Simulation summary

Q: What does DFT (r2SCAN) give for BaNa2As2 [I4/mmm]?
A: The ΔEf is -0.84 eV atom⁻¹.

Experiment gives TlBiS2 (R-3m) a volume of 26.59 Å³/atom (295 K, diffraction).
Q: What does DFT (r2SCAN) give for TlBiS2 (thallium bismuth disulfide) [R-3m]?
A: The average volume per atom is 27.4 Å^3/atom.

Experiment gives NaSbSe2 (Fm-3m) a band gap of 1.3 eV (298 K, approximate).
Q: What does hybrid DFT (HSE06) give for NaSbSe2 [C2/c]?
A: The calculated Eg is 1.18 eV.

Task: estimate the DFT (r2SCAN) result for TbNbO4 (terbium orthoniobate) [C2/c].
Answer: bulk modulus 152 GPa

Q: What does a switching path (energies and Berry phases in r2SCAN) give for PbNaF3 [R3c]?
A: The ideal switching field is 16.5 MV/cm.

Task: estimate the r2SCAN+rVV10 result for HgRb2Se2 [Pbam].
Answer: average volume per atom 35.4 Å^3/atom

Q: What does DFT (r2SCAN) give for CaNiAsH [P3m1]?
A: The net magnetic moment μ is 0.00 μB/atom.

Q: What does r2SCAN+rVV10 give for YZn10Al2 [Immm]?
A: The net magnetic moment μ is 0.00 μB/atom.

Task: estimate the DFT (r2SCAN) result for CaBeF4 (calcium tetrafluoroberyllate) [I4_1/a].
Answer: bulk modulus 95 GPa

Q: What does a learned potential, on a structure that the potential relaxed and DFT didn't give for Be2Nb2B [Fdd2]?
A: The MLIP-relaxed volume (no DFT relaxation) is 11.20 Å^3/atom, the MLFF formation energy E_form of the MLFF-optimised structure without DFT re-optimisation is -0.276 eV atom⁻¹ and the MLIP energy above competing phases (MLIP-relaxed structure, no DFT relaxation) is 226 meV atom⁻¹.

Task: estimate the Boltzmann equation in PET-MAD (on a structure that the potential relaxed and DFT didn't) result for CuAlSi2As4 [I-4] (temperature: 300).
Answer: phonon mean free path at 50% cumulative lattice thermal conductivity at 300 K (BTE, machine-learning potential) 289.3 nm

Q: What does r2SCAN+rVV10 give for NdPb2NaS4 [Cmmm]?
A: The average volume per atom is 25.3 Å^3/atom.

Q: What does Boltzmann equation in PET-MAD (on a structure that the potential relaxed and DFT didn't) give for MgS (magnesium monosulfide) [F-43m] (temperature: 300)?
A: The phonon mean free path at 50% cumulative lattice thermal conductivity at 300 K (BTE, machine-learning potential) is 69.0 nm.

Q: What does DFT (r2SCAN) give for Ti2ScNaO6 [Pm]?
A: The ΔEf is -3.27 eV atom⁻¹.

Q: What does r2SCAN+rVV10 give for ZnCd2TeO6 [P2_1/c]?
A: The CBM effective mass is 0.23 m₀.

Q: What does DD-r2SCANH with spin-orbit coupling give for SrLiF3 [Pm-3m]?
A: The calculated Eg is 12.72 eV.